First-principles data

Ba2HfCrO6 in P4/mmm
functional: LDA
density of states N(E) averaged over approximately E_F ± 0.2 eV: 0.392 states/eV per atom
spin polarisation in the vicinity of the Fermi level: 99.70 %
largest single-site spin moment (m_max): 1.617 μB

Ba2SnGeF12 in C2/m
functional: GGA-PBEsol
m_h* (harmonic average over directions): 3.206 m0

alpha-quartz silica in P3₂21, No. 154, -2% (0001) biaxial strain
functional: PET-OMAD-S+D3(BJ) (machine-learned potential)
volume: 11.9 Å3/atom
lab value: unstrained SiO2 (P3221): volume = 13.03 Å³/atom (diffraction)

ordered MgSn₀.₅Ge₀.₅O₃ in R3, No. 146, +2% (11-20) biaxial strain
functional: PBE+D3(BJ)
remark: doubtful
m_h* (harmonic average over directions): 1.989 m0

Pb2TiReO6 in Fm-3m, on the lattice of Ca2TiReO6
functional: GGA-PBEsol
remark: doubtful
density of states N(E) averaged over approximately E_F ± 0.2 eV: 0.402 states/eV per atom

half-Heusler ScNiSb
functional: GGA-PBEsol
volume: 18.3 Å3/atom

In₇As₆Sb in I-4m2, No. 119
functional: PET-OMAD-S (machine-learned potential)
remark: without LO-TO splitting
highest Γ-point phonon frequency: 220 cm⁻¹

LiRhPtBi in F-43m, No. 216, at p = 3 GPa
functional: WC
remark: doubtful: the average over energy may be far from the value at the Fermi level itself, and can even change the other way
density of states N(E) averaged over approximately E_F ± 0.2 eV: 0.874 states/eV per atom

ordered Mg₀.₄Zn₀.₆Se in R3m, No. 160
functional: LAK
m_e*: 0.17 m0

WMn₃Co₄P₄ in Pm, No. 6
functional: SevenNet-0 (machine-learned potential)
arithmetic mean of the Voigt and Reuss shear moduli: 45.62 GPa
Young's modulus (Voigt–Reuss–Hill average): 124.3 GPa

rock-salt indium arsenide in Fm-3m, No. 225
functional: revPBE
B_0: 58 GPa
lab value: bulk modulus = 40.6 GPa (rock-salt, high-pressure phase, extrapolated to zero pressure, EDXD)

HfNbN₂ in P-6m2, No. 187, at p = 15 GPa
functional: GGA-PBEsol
volume: 10.4 Å3/atom

Eu₂CrMnSb₄ in Imm2, No. 44
functional: r²SCAN
remark: doubtful
density of states N(E) averaged over approximately E_F ± 0.2 eV: 0.767 states/eV per atom
spin polarisation in the vicinity of the Fermi level: 0.49 %

CaPb₃S₂Se₂ in R-3m, No. 166
functional: GGA-PBEsol
m_h* (harmonic average over directions): 0.170 m0

indium oxide in Pbcn, No. 60, +1% (001) biaxial strain
functional: r²SCAN
volume: 12.6 Å3/atom
lab value: unstrained In2O3 (R-3c): volume = 12.61 Å³/atom (diffraction)

PtNi₃Al₄ in P4/mmm, No. 123, +2.4% (001) biaxial strain
functional: GGA-PBE
DOS(E_F): 0.395 states/eV per atom
⟨σ_∥⟩ (tension positive): 1.705 GPa

SrPd₂Si₂ in I4/mmm, No. 139
functional: r²SCAN
density of states N(E) averaged over approximately E_F ± 0.2 eV: 0.542 states/eV per atom

PtCo₂Ni in P3m1, No. 156, uniaxial strain ∥ [1-100]: -1.6%
functional: PW91
magnetic moment: 1.13 Bohr magnetons per atom

Pr₂SnPd₂ in P4/mbm, No. 127, fixed Pr₂SnGe₂ cell
functional: GGA-PBEsol
density of states N(E) averaged over approximately E_F ± 0.2 eV: 3.594 states/eV per atom
spin polarisation in the vicinity of the Fermi level: 79.26 %
largest single-site spin moment (m_max): 2.038 μB

Cu₃Cl₂Br in I4/mmm, No. 139
functional: GFN1-xTB (tight binding)
remark: without LO-TO splitting
highest Γ-point phonon frequency: 230 cm⁻¹

MoSeS in P-6m2, +1.5% biaxial strain in the (0001) plane, other dimensions held
functional: PBE+D3(BJ)
average nearest-neighbor distance: 2.465 angstrom
distance from selenium to the closest atom in its first coordination shell: 2.525 angstrom
maximum first-shell bond length around selenium: 2.533 angstrom

CoNi3Ge4 in Pm, -3.6% biaxial strain in the (001) plane
functional: GGA-PBEsol
calculated bandgap energy: 0.00 eV

ordered Zr₀.₅Hf₀.₅O₂ in P-4m2, No. 115, at p = 6 GPa
functional: PET-OMAD-S (machine-learned potential)
lowest q = 0 optical phonon frequency ν_opt (minus sign if imaginary): 123.3 cm⁻¹

rock-salt TiC in Fm-3m
functional: r²SCAN
B_0: 264 GPa
lab value: bulk modulus = 242 GPa (NaCl structure, from elastic constants)

Al4Se3S in Cm
functional: LDA
remark: doubtful
m_e*: 0.40 m0

Sr2HfNbO6 in P4/mmm
functional: r²SCAN
formation energy per atom: -3.33 eV atom⁻¹

AgAl₅Se₈ in F-43m, No. 216, -4.5% (001) biaxial strain
functional: GGA-PBE
m_e*: 0.16 m0

Ba₂HfO₄ in I4/mmm, No. 139, at p = 8 GPa
functional: MACE-MPA-0 (machine-learned potential)
volume: 16.1 Å3/atom

ferrous chloride in C2/m, No. 12, uniaxial strain ∥ [010]: +1.5%
functional: r²SCAN
remark: not the ground state
magnetic moment: 0.00 Bohr magnetons per atom
lab value: unstrained FeCl2 (R-3m): saturation moment per atom = 1.467 μB (single crystal, in a saturating field, 4.2 K, saturation magnetisation above the metamagnetic transition)

SrCaTi2O6 in P4mm
functional: GGA-PBEsol
remark: without LO-TO splitting
highest Γ-point phonon frequency: 810 cm⁻¹

FeCoB2 in Pmn21
functional: WC
density of states N(E) averaged over approximately E_F ± 0.2 eV: 0.594 states/eV per atom
spin polarisation in the vicinity of the Fermi level: -66.77 %
largest single-site spin moment (m_max): 1.237 μB

selenium in Pbam, No. 55
functional: r2SCAN+D3(BJ)
ρ: 5.345 g/cm3
average nearest-neighbor distance: 2.332 angstrom
unit-cell edge length a: 4.400 angstrom
lattice parameter b: 7.998 angstrom
length of lattice vector c: 2.789 angstrom
shortest interatomic distance involving Se: 2.332 angstrom
lab value: Se (hexagonal chains, P3121): density = 4.81 g/cm³ (298 K)